With rVV10, we obtain for Ga2TeS (P6_3mc) (at 2 GPa) (remark: without LO-TO splitting) a top zone-centre optical mode of 299 1/cm.
In experiments on CdSe (P63mc), the volume is 28.05 Å³/atom (diffraction). With SCAN+rVV10, we obtain for CdSe (R3m) an atomic volume of 28.4 Å^3/atom.
With LDA, we obtain for NiAlP (F-43m) a stiffness matrix element C44 of 78.94 GPa, a Poisson's ratio from the Hill-averaged bulk and shear moduli of 0.352, a longitudinal wave speed c_L in a polycrystal of 6.770 km/s, a polycrystalline transverse sound velocity of 3.238 km/s and an elastic Debye temperature θ_D of 462.1 K.
Calculations on RbK2WS4 (I-42m) with LDA yield a formation enthalpy of -1.05 eV/atom.